Calculated properties

tetragonal Hg2TiSe4 (space group I-4) was studied in DFT-LDA, where its calculated density equals 7.155 g/cm³, its mean NN distance equals 2.456 Å, its a equals 5.646 Å, its lattice constant c equals 11.14 Å and its Ti-site bond length averaged over the 4 nearest neighbours equals 2.384 Å.
Within SevenNet-l3i5 (machine-learned potential), ZrVSe4 (space group Pc) (+1.6% biaxial strain in the (001) plane) (remark: doubtful: it relaxed to a cell whose proportions differ from the given one's by over 8%) is found to have a ΔE vs. the undeformed cell of 2.779 meV/atom and a mean biaxial stress (tension positive) of 1.201 GPa.
Zr2PO (space group R-3m) (at 7.5 GPa) was studied in LAK, where its average vF equals 5.757 10⁵ m/s.
Experimentally, Li (Im-3m) has a volume of 21.63 Å³/atom (293 K, diffraction). Within RPBE, Li (space group Im-3m) is found to have a cell volume per atom of 21.0 Å³/atom.
Within PBEsol+D3(BJ), rhombohedral InGaSeTe (space group R3m) (ε_biax = +1.5% in the (0001) plane) is found to have a cell volume per atom of 27.9 Å³/atom.
Within DFT (PBEsol), orthorhombic LiFeZr2O6 (space group Amm2) (remark: not the ground state; doubtful) is found to have a hole conductivity effective mass (directional harmonic mean) of 2.055 m0.
tetragonal Ba2TiZrO6 (space group P4/mmm) was studied in DFT (PBEsol), where its E_form equals -3.27 eV atom⁻¹.
trigonal Ga2Al2Sb3P (space group P3m1) (ε_biax = -3% in the (0001) plane) was studied in DFT (PBEsol), where its cell volume per atom equals 25.4 Å³/atom.
In the lab, HfO2 (phase not stated) at ambient pressure shows a band gap of 5.68 eV (approximate value). Within HSE06@PBE, HfO2 (space group P42/nmc) (at 12 GPa) is found to have a theoretical E_gap of 6.36 eV.
When MoN (P63mc) is measured, the volume is 10.01 Å³/atom (diffraction). WC-type molybdenum mononitride (space group P-6m2) was studied in DFT (PBE), where its cell volume per atom equals 10.2 Å³/atom.
Within DFT (PBE), a sheet of WMoSe3Te (+1.5% uniaxial strain in its plane, at right angles to a shortest lattice vector, other dimensions held) is found to have a mean NN distance of 2.579 Å, a thickness between the outermost atoms of 3.538 Å, a min. Te–1NN distance of 2.717 Å and a longest center-to-vertex distance in the Te coordination polyhedron of 2.737 Å.
Within WC, tausonite (strontium titanium trioxide) ((001) in-plane biaxial strain of -4.5%, no out-of-plane cell relaxation) is found to have a ΔE vs. the undeformed cell of 80.40 meV/atom and a mean biaxial stress (tension positive) of -27.09 GPa.